Simulation summary

According to DFT-HSE06, ZrTe₃O₈ in Ia3̄, cubic has an electronic permittivity of 4.10, a refractive index of 2.02, a birefringence of 0.000, a reflectance below the gap of 0.115 and an electronic polarisability of 22.4 Å³ per formula unit.
At the r2SCAN+U and HSE06 level, MgMn2Si4O12 in C2 shows an electronic permittivity of 3.20, an ionic permittivity of 4.58, a refractive index of 1.79, a birefringence of 0.125, a reflectance below the gap of 0.080 and an electronic polarisability of 20.9 Å³ per formula unit.
According to DFT-HSE06, CuMgZnF₆ in P4₂nm, tetragonal has an electronic permittivity of 2.23, a refractive index of 1.49, a birefringence of 0.011, a reflectance below the gap of 0.039 and an electronic polarisability of 6.99 Å³ per formula unit.
At the DFT-HSE06 level, CsMnF₄ in P4/n, tetragonal shows an electronic permittivity of 2.43, a refractive index of 1.56, a birefringence of 0.010, a reflectance below the gap of 0.048 and an electronic polarisability of 7.77 Å³ per formula unit.
According to DFT-r2SCAN, half-Heusler HfCoSb in F4̄3m, cubic has an electronic permittivity of 16.3, an ionic permittivity of 8.03, a refractive index of 4.03, a birefringence of 0.000, a reflectance below the gap of 0.363 and an electronic polarisability of 10.9 Å³ per formula unit.
At the r2SCAN and HSE06 level, BaAg(SeO4)2 in P-1 shows an electronic permittivity of 3.48, an ionic permittivity of 5.61, a refractive index of 1.87, a birefringence of 0.284, a reflectance below the gap of 0.091 and an electronic polarisability of 19.1 Å³ per formula unit.
According to r2SCAN and r2SCAN+rVV10, In₇GaP₈ in F4̄3m, cubic has an electronic permittivity of 9.66, an ionic permittivity of 2.83, a refractive index of 3.11, a birefringence of 0.000, a reflectance below the gap of 0.263 and an electronic polarisability of 70.3 Å³ per formula unit.
According to DFT-HSE06, CuMnGaS₃ in Cm, monoclinic has an electronic permittivity of 5.94, a refractive index of 2.44, a birefringence of 0.038, a reflectance below the gap of 0.175 and an electronic polarisability of 17.4 Å³ per formula unit.
According to DFT-HSE06, BiAlTeO₆ in P312, trigonal has an electronic permittivity of 4.24, a refractive index of 2.06, a birefringence of 0.032, a reflectance below the gap of 0.120 and an electronic polarisability of 13.9 Å³ per formula unit.
At the DFT-r2SCAN level, MgIn₂GeN₄ in I4̄2m, tetragonal shows an electronic permittivity of 6.08, an ionic permittivity of 4.63, a refractive index of 2.47, a birefringence of 0.030, a reflectance below the gap of 0.179 and an electronic polarisability of 16.3 Å³ per formula unit.
According to DFT-HSE06, RbFeF₄ (rubidium iron tetrafluoride) in Pbcm, orthorhombic has an electronic permittivity of 2.31, a refractive index of 1.52, a birefringence of 0.008, a reflectance below the gap of 0.043 and an electronic polarisability of 6.66 Å³ per formula unit.
According to r2SCAN and HSE06, AgGeTeO₆ in C2/c, monoclinic has an electronic permittivity of 4.91, an ionic permittivity of 5.78, a refractive index of 2.22, a birefringence of 0.228, a reflectance below the gap of 0.143 and an electronic polarisability of 14.5 Å³ per formula unit.
According to r2SCAN and r2SCAN+rVV10, Tl₆SeI₄ (thallium selenide iodide) in P4/mnc, tetragonal has an electronic permittivity of 7.04, an ionic permittivity of 11.3, a refractive index of 2.65, a birefringence of 0.118, a reflectance below the gap of 0.205 and an electronic polarisability of 64.4 Å³ per formula unit.
Measurements on TlInSe2 (I4/mcm) find a refractive index of 3.26 (at 1150 nm, along c, Sellmeier fit to earlier ellipsometry data). According to r2SCAN and r2SCAN+rVV10, tetragonal thallium indium selenide in I4/mcm, tetragonal has an electronic permittivity of 8.43, an ionic permittivity of 20.6, a refractive index of 2.90, a birefringence of 0.151, a reflectance below the gap of 0.238 and an electronic polarisability of 18.9 Å³ per formula unit.
At the DFT-HSE06 level, SrAg₂F₈ in I422, tetragonal shows an electronic permittivity of 2.44, a refractive index of 1.56, a birefringence of 0.064, a reflectance below the gap of 0.048 and an electronic polarisability of 13.5 Å³ per formula unit.
According to DFT-r2SCAN, Zn2SnGeN4 in I-4 has an electronic permittivity of 6.43, an ionic permittivity of 4.87, a refractive index of 2.54, a birefringence of 0.019, a reflectance below the gap of 0.189 and an electronic polarisability of 15.2 Å³ per formula unit.
At the DFT-HSE06 level, TlBiTe₂ (thallium bismuth ditelluride) in R3̄m, rhombohedral shows an electronic permittivity of 22.4, a refractive index of 4.73, a birefringence of 0.303, a reflectance below the gap of 0.424 and an electronic polarisability of 29.1 Å³ per formula unit.
According to DFT-HSE06, BaCaGeO₄ in P2₁/m, monoclinic has an electronic permittivity of 3.04, a refractive index of 1.74, a birefringence of 0.055, a reflectance below the gap of 0.074 and an electronic polarisability of 10.9 Å³ per formula unit.
At the DFT-HSE06 level, AgZn₂GaO₄ in I4̄2m, tetragonal shows an electronic permittivity of 4.01, a refractive index of 2.00, a birefringence of 0.027, a reflectance below the gap of 0.111 and an electronic polarisability of 12.0 Å³ per formula unit.
According to DFT-r2SCAN, BaLa₂Sc₂O₇ in P4₂/mnm, tetragonal has an electronic permittivity of 4.43, an ionic permittivity of 20.5, a refractive index of 2.10, a birefringence of 0.003, a reflectance below the gap of 0.127 and an electronic polarisability of 22.3 Å³ per formula unit.
At the DFT-r2SCAN level, LiInRh₄O₈ in F4̄3m, cubic shows an electronic permittivity of 7.26, an ionic permittivity of 3.65, a refractive index of 2.69, a birefringence of 0.000, a reflectance below the gap of 0.210 and an electronic polarisability of 26.1 Å³ per formula unit.
In experiments on SrCrO4 (P21/c), the refractive index is 2.01. According to DFT-r2SCAN, monoclinic strontium chromate(VI) has an electronic permittivity of 3.38, an ionic permittivity of 5.66, a refractive index of 1.84, a birefringence of 0.075, a reflectance below the gap of 0.087 and an electronic polarisability of 9.08 Å³ per formula unit.
At the r2SCAN+U and HSE06 level, K₃Co₂F₇ in C2, monoclinic shows an electronic permittivity of 2.14, an ionic permittivity of 4.60, a refractive index of 1.46, a birefringence of 0.008, a reflectance below the gap of 0.035 and an electronic polarisability of 11.5 Å³ per formula unit.
According to DFT-HSE06, NaNd₂RuO₆ in P2₁/c, monoclinic has an electronic permittivity of 4.69, a refractive index of 2.17, a birefringence of 0.067, a reflectance below the gap of 0.136 and an electronic polarisability of 17.0 Å³ per formula unit.